Computed values

formula  symmetry  case  observed  functional  remark  result
AgScS2  R-3m  -  -  DFT (PBEsol)  -  hole mass (harmonic mean over directions) 0.309 m_e; shear modulus (Hill average) 13.18 GPa; Young's modulus (Hill average) 37.63 GPa; elastic constant C11 147.2 GPa; elastic constant C12 60.69 GPa
nickeline (NiAs)  -  -  volume = 14.07 Å³/atom (diffraction)  DFT (PBEsol)  -  volume 13.9 Å³/atom
KAs4O6Cl  P6/mmm  -  volume = 17.68 Å³/atom (diffraction)  PET-OMAD-S (machine-learned potential)  -  volume 18.0 Å³/atom
CsK2Bi  Fm-3m  -  -  MS2  -  theoretical smallest direct gap 0.700 eV
hexagonal La2O3  P-3m1  at 8 GPa  -  PET-OMAD-S (machine-learned potential)  doubtful: it relaxed to a cell whose proportions differ from the given one's by over 8%  shear modulus (Hill average) 92.65 GPa; Young's modulus (Hill average) 196.1 GPa; elastic constant C11 200.1 GPa; elastic constant C12 -50.99 GPa; elastic constant C13 48.29 GPa; elastic constant C33 203.5 GPa
GeSiC2  P-6m2  +0.75% shear strain between [11-20] and [0001]  -  r2SCAN+rVV10  -  energy relative to the unstrained cell 0.022 meV/atom; shear stress 0.058 GPa
L12 Pd3Pt  -  -  -  DFT (PBEsol)  doubtful  density of states within about 0.4 eV of the Fermi level 1.548 states/eV per atom
wurtzite AlN  -  +1.5% [11-20] uniaxial strain  unstrained AlN (P63mc): volume = 10.43 Å³/atom (diffraction)  PET-MAD-S 1.6 (machine-learned potential)  -  volume 10.5 Å³/atom
TaP  P-6m2  -  -  SCAN  -  formation energy -0.93 eV/atom
C11b HfPd2  -  -  -  DFT (PBEsol)  -  elastic constant C13 135.8 GPa; elastic constant C33 281.7 GPa; elastic constant C44 69.63 GPa; Poisson's ratio (Hill average) 0.391
zinc-blende BeSe  F-43m  -  -  DFT (PBE)  -  hole mass (harmonic mean over directions) 0.358 m_e
GeC  R-3m  +1.2% [0001] uniaxial strain  -  HSE06@PBE  -  theoretical band gap 1.04 eV
γ-TiCu  P4/nmm  +3% biaxial strain in the (001) plane  -  DFT-LDA  -  density of states within about 0.2 eV of the Fermi level 0.615 states/eV per atom; mean Fermi velocity 3.716 10⁵ m/s
zinc-blende ZnSe  -  +1% [001] uniaxial strain  unstrained ZnSe (zinc blende, F-43m): highest zone-centre phonon = 205 cm⁻¹ (powder, 300 K, Raman scattering)  DFT (PBEsol)  without LO-TO splitting  highest zone-center phonon 209 cm-1
3C-Ag  -  (001) biaxial strain, ε = -1%  unstrained Ag (Fm-3m): resistivity = 1.62 μΩ cm (bulk)  DFT (PBEsol)  -  resistivity at 300 K 1.6 μΩ cm
BaB6  Pm-3m  -  -  DFT (PBEsol)  without LO-TO splitting  highest zone-center phonon 1151 cm-1